Simulation summary

formula; symmetry; measured; theory; calculated band gap [eV]
LaRhAsO; No. 129; -; DFT (PBE); 0.00
NaCuSe; No. 129; -; hybrid DFT (HSE06); 1.19
InTaO4; No. 15; -; hybrid DFT (HSE06); 4.60
Fe3Al2B3O12; No. 230; -; r²SCAN+U; 2.25
Li2SiF6; No. 159; -; hybrid DFT (HSE06); 10.64
LaAuO; No. 62; -; r²SCAN+rVV10; 0.62
SrB3O5Cl; No. 113; -; hybrid DFT (HSE06); 6.27
Tl2AgVS4; No. 70; -; hybrid DFT (HSE06); 2.03
double perovskite Sr2ZnTeO6; No. 87; Sr2ZnTeO6 (C2/m): band gap = 4.14 eV (powder, 298 K, diffuse reflectance); hybrid DFT (HSE06); 3.46
Mg(HSO4)2; No. 15; -; HSE06+D3; 7.89
RbSnVSe4; No. 4; -; hybrid DFT (HSE06); 1.82
VO2; No. 129; VO2 (monoclinic): band gap = 0.7 eV (semiconducting phase below 67 C); DFT (r2SCAN); 1.20